Calculated properties

cubic NbIn3N4 (#221), neutral Nb_In, 32-atom simulation cell; DFT-PBE; DOS within ~0.4 eV of EF: 0.314 states/eV per atom
orthorhombic Ti2N2FBr (#25), two-dimensional crystal, 1L; PBE+D3(BJ); average nearest-neighbor distance: 2.104 Å; thickness excluding van der Waals radii: 4.920 Å; a-axis lattice constant: 3.184 Å; cell length b: 3.933 Å
HfNbCN (R3m), Bi substituting for Nb, 1 in 7; DFT-PBE; DOS within ~0.4 eV of EF: 0.305 states/eV per atom
tetragonal ordered AlSb0.25As0.5P0.25 (#111); PBE+SOC; reciprocal of the direction-averaged inverse hole effective mass: 0.219 m_e
Al2O3, (100) film, about 12 Å thick; DFT-PBEsol; a-axis lattice constant: 2.930 Å; cell length b: 5.655 Å; average nearest-neighbor distance: 1.792 Å; thickness excluding van der Waals radii: 9.578 Å
trigonal S (#154), Bi_S, substituted fraction x = 1/27; HSE06@PBE (remark: doubtful); calculated largest eigenvalue gap in the neighborhood of the Fermi level: 1.415 eV; vs experimental value: undoped S (native sulfur, Fddd): band gap = 2.6 eV (approximate)
tetragonal Mg2PdZn(110) surface (#123), slab thickness = 9.1 Å; revPBE (remark: doubtful: it includes the strain energy of another functional's geometry); surface energy: 0.95 J m-2
tetragonal Pt2Si(100) surface (#139), slab thickness = 9.8 Å; DFT-PBE (remark: doubtful); DOS within ~0.2 eV of EF: 0.422 states/eV per atom
Hf3TiO8 (I-42m), neutral O vacancy (4-fold site), 24-atom cell, from the pure elements; SevenNet-0 (machine-learned potential); formation energy E_f: 5.97 eV
1T-HfSe2 (#164); DFT (LDA) (remark: doubtful: it includes the strain energy of another functional's geometry); ΔEf: -1.34 eV/atom
SnSiGe2 (P3m1), neutral Sn vacancy (site 3 of 3), 36-atom cell; DFT-PBEsol (remark: doubtful); net spin magnetisation per cell: 0.377 μ_B; largest local spin magnetic moment μ_spin: 0.021 μ_B
Ga2NAs (R3m); DFT-PBE; a-axis lattice constant: 3.635 Å; lattice constant c: 18.28 Å; ρ_calc: 5.438 g/cm³; average nearest-neighbor distance: 2.117 Å; minimum interatomic distance: 1.967 Å
tetragonal Ni6TlAlN2 (#123); DFT-PBEsol; DOS within ~0.4 eV of EF: 0.559 states/eV per atom
tetragonal LaRu2Al2B (#123); DFT-PBEsol; DOS within ~0.4 eV of EF: 0.420 states/eV per atom
PdTeSe (P3m1), (11-20) surface, 3.9 Å film; DFT-r2SCAN; ionization energy: 4.79 eV
trigonal Pd3P2S8 (#164), two-dimensional crystal, N = 3 layers; vdW-DF; calculated VBM–CBM gap: 1.50 eV; vs experimental value: Pd3P2S8 (P-3m1): optical gap = 2.57 eV (nanostructure, 2 layers, UV-Vis absorption onset)
CuS2 (Pa-3); DFT-PBE; DOS within ~0.4 eV of EF: 0.462 states/eV per atom
ZrTi2N3 (Immm), (010) surface, 4.4 Å film; DFT-PBE; vacuum work function: 2.62 eV
Na4TlCl4Br (R-3m); DFT-PBEsol; bulk elastic modulus: 24 GPa
cubic ordered Al0.75Ga0.25As (#215); DFT-PBEsol; ΔEf: -0.40 eV/atom
NaSbO2 (C2/c), neutral Na vacancy, 32-atom cell, from the pure elements; DFT-r2SCAN; formation energy E_f: 3.49 eV
monoclinic Pb2SnS3(010) surface (#11), slab thickness = 4.2 Å; DFT-PBE; surface energy: 0.15 J m-2
tetragonal Bi2O2Se(101) surface (#139), slab thickness = 11.1 Å; HSE06+D3(BJ); calculated VBM–CBM gap: 2.09 eV
SnGe7Si2 (Cm), As substituting for Ge (site 4 of 7), 1 in 21; DFT-PBE; DOS within ~0.4 eV of EF: 0.155 states/eV per atom